{"formula": "rhombohedral Ni3Au3Sn2", "sg": "R-3m", "case": "+1% biaxial strain parallel to (10-10)", "xc": "r2SCAN", "volume [Å³/atom]": 16.3}
{"formula": "NbSSe", "case": "ultrathin sheet", "xc": "PBE", "mean distance to the nearest neighbour [Å]": 2.523, "height between the outermost atoms [Å]": 3.231, "lattice constant a [Å]": 3.409, "mean distance from the Nb site to its 6 nearest neighbours [Å]": 2.548}
{"formula": "rhombohedral ordered AlP0.2Sb0.8", "sg": "R3m", "xc": "rSCAN", "electron effective mass [m_e]": 0.17}
{"formula": "orthorhombic BaMgHfTiO6", "sg": "Pmmm", "xc": "PBEsol", "remark": "doubtful", "hole mass (harmonic mean over directions) [m_e]": 1.419}
{"formula": "monoclinic Hf2P3I3", "sg": "Pm", "xc": "LDA", "remark": "doubtful: it includes the strain energy of another functional's geometry", "formation energy [eV/atom]": -0.65}
{"formula": "orthorhombic YSc4N5", "sg": "Immm", "case": "+3% biaxial strain in (001), no Poisson relaxation", "xc": "LDA", "calculated band gap [eV]": 0.00}
{"formula": "hexagonal gadolinium oxide", "sg": "P-3m1", "case": "-1% biaxial strain parallel to (0001)", "xc": "PBEsol", "magnetic moment [μB/atom]": 2.80}
{"formula": "rock-salt potassium iodide", "case": "at 4 gigapascals", "xc": "PBE", "volume [Å³/atom]": 36.9, "observed": "KI (Fm-3m) at ambient pressure: volume 43.78 Å³/atom (diffraction)"}
{"formula": "cubic potassium cadmium fluoride", "sg": "Pm-3m", "xc": "GW (G0W0@PBE)", "calculated smallest direct gap [eV]": 7.975}
{"formula": "ScInN2", "sg": "P3m1", "xc": "optB88-vdW", "shear modulus (Hill average) [GPa]": 46.58, "Young's modulus (Hill average) [GPa]": 125.0, "elastic constant C11 [GPa]": 211.7, "elastic constant C12 [GPa]": 114.1, "elastic constant C13 [GPa]": 96.12}
{"formula": "ReO3-type tungsten trioxide", "case": "+1.6% biaxial strain in (110), no Poisson relaxation", "xc": "LDA", "calculated smallest direct gap [eV]": 1.539, "observed": "unstrained WO3 (P21/c): smallest direct gap 3.5 eV (direct optical gap, photoelectrochemical)"}
{"formula": "L11 CoPt", "case": "at 12 gigapascals", "xc": "PBE", "volume [Å³/atom]": 13.0, "observed": "CoPt (P4/mmm) at ambient pressure: volume 13.34 Å³/atom (diffraction)"}